DFT results

orthorhombic HfAlN (hafnium aluminum nitride) in Pmn2₁ | PET-OMAD-S (machine-learned potential) | mean atomic volume: 13.1 Å³ per atom
cubic LuN (lutetium nitride) in Fm-3m, -0.8% (001) biaxial strain | PET-OMat-S (machine-learned potential) | mean atomic volume: 13.3 Å³ per atom [experimental value: unstrained LuN (Fm-3m): volume 13.53 Å³/atom (diffraction)]
tetragonal TiNbO₄ (titanium niobium oxide) in I-4m2, +0.75% axial strain in the [100] direction | MACE-MPA-0 (machine-learned potential) | mean atomic volume: 12.5 Å³ per atom
trigonal W-Mo compound W₂Mo in P-3m1 | EAM (force field) | mean atomic volume: 15.9 Å³ per atom
orthorhombic CsHgSbSe₃ in Cmc2₁, +1% (100) biaxial strain | PET-OMat-S (machine-learned potential) | mean atomic volume: 34.7 Å³ per atom
monoclinic InGaO₃ (indium gallium oxide) in Cm, -0.8% axial strain in the [001] direction | CHGNet 0.3.0 (machine-learned potential) | mean atomic volume: 12.6 Å³ per atom [experimental value: unstrained InGaO3 (P63/mmc): volume 11.42 Å³/atom (diffraction)]
hcp Cu, +1% axial strain in the [11-20] direction | GFN1-xTB (tight binding) | mean atomic volume: 14.0 Å³ per atom [experimental value: unstrained Cu (Fm-3m): volume 11.58 Å³/atom (diffraction)]
tetragonal Hf₂ZrTi₂N₅ (hafnium zirconium titanium nitride) in I4/mmm, -0.75% (001) biaxial strain | PET-OMat-S (machine-learned potential) | mean atomic volume: 11.0 Å³ per atom
TaRu in P4/mmm, +1% biaxial strain in the (110) plane | PBEsol | mean atomic volume: 15.6 Å³ per atom [experimental value: unstrained TaRu (P4/mmm): volume 15.37 Å³/atom (diffraction)]
CuS in P42/mmc, -1% uniaxial strain along [110] | MACE-MPA-0 (machine-learned potential) | mean atomic volume: 18.0 Å³ per atom [experimental value: unstrained CuS (P63/mmc): volume 17.01 Å³/atom (diffraction)]
tetragonal Ba₂NbTiO₆ (barium niobium titanium oxide) in P4/mmm | MACE-MPA-0 (machine-learned potential) | mean atomic volume: 13.8 Å³ per atom
rhombohedral GeSi₃ in R3m | PBE | mean atomic volume: 21.3 Å³ per atom
orthorhombic Mn-Co-Ni compound MnCoNi₂ in Pmmm, -0.5% axial strain in the [100] direction | SevenNet-0 (machine-learned potential) | mean atomic volume: 11.1 Å³ per atom
tetragonal HfTiS₄ (hafnium titanium sulfide) in I4₁/amd | PBE | mean atomic volume: 22.3 Å³ per atom
trigonal CSi₇ in P3m1, at a pressure of 1.5 GPa | LDA | mean atomic volume: 17.1 Å³ per atom
trigonal Ru-Rh-Co compound Ru₂Rh₃Co₃ in P3m1, +2% (0001) biaxial strain | PBEsol | mean atomic volume: 12.9 Å³ per atom